DFT results

MgZnAsI (P3m1) by PBE+D3(BJ) → min. optical phonon freq. at Γ (imag. as negative) 29.07 1/cm
iron oxyfluoride (Pmn2$_1$) by GGA-PBEsol → mean atomic volume 10.7 Å^3/atom
kesterite Cu2ZnSiS4 (I-4) by MACE-MPA-0 (machine-learned potential) → mean atomic volume 18.4 Å^3/atom [measured: Cu2ZnSiS4 (Pmn21): volume 18.26 Å³/atom (296 K, diffraction)]
Mg$_6$ZnS$_7$ (R$\bar{3}$m), -2.25% (0001) biaxial strain by GGA-PBEsol → average electron effective mass 0.41 m₀
LaCoAl$_2$ (Cmmm) by GGA-PBEsol → mean density of states in a window of roughly ±0.2 eV centred on E$_F$ 0.968 states/eV per atom
CaHfMoO$_6$ (P312) by GGA-PBEsol → hole eff. mass (directional harmonic avg.) 4.365 m₀
PtPd$_2$NiSi$_4$ (Pm), P = 6 GPa by GGA-PBEsol → lattice parameter a 5.401 angstrom, unit-cell parameter b 3.435 angstrom, cell length c 5.846 angstrom, volumetric mass density 8.866 g/cm³, average nearest-neighbour interatomic distance 2.355 angstrom, shortest center-to-vertex distance in the Pd coordination polyhedron 2.385 angstrom
AgAuCd2Bi2 (R3m), -1% biaxial strain in the (0001) plane by GGA-PBE → mean density of states in a window of roughly ±0.2 eV centred on E$_F$ 0.366 states/eV per atom, E$_{strain}$ 0.949 meV atom⁻¹, mean biaxial stress (tension positive) -0.569 GPa
GeSi$_2$O$_6$ (C2), sheared by +3% between the [100] and [010] axes by HSE06@PBE → calculated minimum direct band gap 6.640 eV
GeSSe (P3m1) by rev-vdW-DF2 → K$_0$ 35 GPa
Ba3Co2O5 (Immm) by PBE+U → net spin moment 0.00 μ_B/atom
Ti$_3$Pt$_2$CuAl$_6$ (Imm2), +1% (010) biaxial strain by DFT-LDA → mean density of states in a window of roughly ±0.4 eV centred on E$_F$ 0.529 states/eV per atom, E$_{strain}$ 2.127 meV atom⁻¹, mean biaxial stress (tension positive) 2.332 GPa